PBE gives a two-dimensional (2D) nanosheet of In4Se2TeS an a of 4.099 angstrom, a mean nearest-neighbor separation of 2.655 angstrom, a thickness between the outermost atoms of 5.612 angstrom, an average distance between S and its 3 nearest neighbours of 2.569 angstrom and an average distance between Te and its 3 nearest neighbours of 2.842 angstrom.
PBEsol predicts that a Sn-for-Ge substitution (SnGe) in FeSi-type cobalt monogermanide (1 out of 16) has an a of 4.596 angstrom, an average of the 13 shortest interatomic distances from the doping site of 2.699 angstrom and a relative change in mean atomic volume of 1.811 %.
LDA predicts that AlInAsSb [P3m1] has an a of 4.252 angstrom, a cell parameter along the c axis of 7.067 angstrom, a crystal density of 5.080 g/cm^3, a mean nearest-neighbor separation of 2.585 angstrom and a smallest interatomic separation of 2.545 angstrom.
PBE predicts that AgNi [P-6m2] has an a of 2.733 angstrom, a cell parameter along the c axis of 4.450 angstrom, a crystal density of 9.611 g/cm^3, a mean nearest-neighbor separation of 2.728 angstrom and a smallest interatomic separation of 2.728 angstrom.
PBE predicts that AlTaN2O [Cc] has an a of 9.954 angstrom, a unit cell dimension b of 6.105 angstrom and a cell parameter along the c axis of 5.454 angstrom.
PBEsol predicts that SnSi5 [Fmm2] has an a of 3.958 angstrom, a unit cell dimension b of 9.544 angstrom and a cell parameter along the c axis of 29.71 angstrom.
r²SCAN gives a Zr-for-Ta substitution (ZrTa) in TaTiSi2 [R-3m] (25% Zr doping) an a of 3.635 angstrom, a cell parameter along the c axis of 17.81 angstrom, an average of the 6 shortest interatomic distances from the doping site of 2.635 angstrom and a relative change in mean atomic volume of 1.983 %.
PBE predicts that Sn2SSe [R-3m] has an a of 4.211 angstrom, a cell parameter along the c axis of 20.61 angstrom, a crystal density of 5.483 g/cm^3, a mean nearest-neighbor separation of 2.957 angstrom and a smallest interatomic separation of 2.937 angstrom.
PBEsol predicts that Ir3Mo [Pm-3m] has an a of 3.850 angstrom.
PBE gives ZnMgO2 [P3m1] an a of 3.297 angstrom and a cell parameter along the c axis of 10.44 angstrom.
PBEsol predicts that an Al-for-Ge substitution (AlGe) in GeSi5 [P2/m] (1 out of 4) has an a of 5.462 angstrom, a unit cell dimension b of 3.878 angstrom, a cell parameter along the c axis of 11.65 angstrom, an average of the 4 shortest interatomic distances from the doping site of 2.433 angstrom and a relative change in mean atomic volume of 0.577 %.
PBEsol predicts that ZnMg2O3 [P-3m1] has an a of 2.996 angstrom, a cell parameter along the c axis of 7.306 angstrom, a crystal density of 4.736 g/cm^3, a mean nearest-neighbor separation of 2.106 angstrom and a smallest interatomic separation of 2.097 angstrom.
PBEsol predicts that a Co-for-Rh substitution (CoRh) in Rh2LiAs [Fm-3m] (1 out of 16) has an a of 5.834 angstrom, an average of the 8 shortest interatomic distances from the doping site of 2.474 angstrom and a relative change in mean atomic volume of -0.868 %.
PBE predicts that a Ti-for-Cr substitution (TiCr) in Z phase (CrNbN) (1 out of 8) has an a of 3.038 angstrom, a cell parameter along the c axis of 7.400 angstrom, an average distance from the dopant site to its nearest neighbor of 2.125 angstrom and a relative change in mean atomic volume of 1.349 %.
r²SCAN predicts that Ti3ZrO8 [P2] has an a of 4.669 angstrom, a unit cell dimension b of 5.563 angstrom and a cell parameter along the c axis of 4.978 angstrom.
PBEsol predicts that O substituting for C (next to 2 Ta and 4 W) in TaW3C4 [Pmm2] (1 in 16) has an a of 2.920 angstrom, a unit cell dimension b of 5.700 angstrom, a cell parameter along the c axis of 5.064 angstrom, an average of the 6 shortest interatomic distances from the doping site of 2.235 angstrom and a relative change in mean atomic volume of -0.176 %.
r²SCAN gives HgP4 [P21/c] an a of 5.507 angstrom, a unit cell dimension b of 5.257 angstrom, a cell parameter along the c axis of 7.833 angstrom, a crystal density of 4.960 g/cm^3, a mean nearest-neighbor separation of 2.244 angstrom and a conventional unit-cell parameter β of 106.7 °.
PBEsol gives CoBa2HgO4 [P4/mmm] an a of 3.759 angstrom, a cell parameter along the c axis of 9.914 angstrom, a crystal density of 7.089 g/cm^3, a mean nearest-neighbor separation of 2.149 angstrom and an average distance between Co and its 4 nearest neighbours of 1.880 angstrom.
PBE predicts that As substituting for Se in a sheet of Ga2SeS (1 in 8) has an a of 3.753 angstrom, a unit cell dimension b of 6.493 angstrom, a thickness between the outermost atoms of 4.910 angstrom, an average of the 3 shortest interatomic distances from the doping site of 2.437 angstrom and a per-atom area change ΔA/A_0 of 1.137 %.
PBEsol gives a Ge-for-Si substitution (GeSi) in SnZnSi2O7 [C2] (1 out of 6) an a of 6.557 angstrom, a unit cell dimension b of 8.373 angstrom, a cell parameter along the c axis of 4.748 angstrom, an average of the 4 shortest interatomic distances from the doping site of 1.762 angstrom and a relative change in mean atomic volume of 1.411 %.
r²SCAN gives a Pb-for-Hf substitution (PbHf) in Zr2Hf2C3N [R-3m] (1 out of 8) an a of 3.311 angstrom, a cell parameter along the c axis of 32.47 angstrom, an average of the 6 shortest interatomic distances from the doping site of 2.464 angstrom and a relative change in mean atomic volume of 2.251 %.
PBEsol predicts that AlGa2Li3O6 [C2/m] has an a of 4.987 angstrom, a unit cell dimension b of 8.638 angstrom, a cell parameter along the c axis of 5.064 angstrom, a crystal density of 4.566 g/cm^3, a mean nearest-neighbor separation of 1.985 angstrom and a conventional unit-cell parameter β of 109.2 °.
PBEsol predicts that rhombohedral silver bismuth diselenide has an a of 4.133 angstrom and a cell parameter along the c axis of 19.28 angstrom. When it is measured, a = 4.165, c = 19.793 Å (diffraction).
PBEsol predicts that F substituting for O in CsO2 [I4/mmm] (under -2% of biaxial strain in the (001) plane, 1 in 16) has an a of 4.237 angstrom, a cell parameter along the c axis of 7.180 angstrom, an average distance from the dopant site to its nearest neighbor of 1.484 angstrom and a relative change in mean atomic volume of 0.286 %.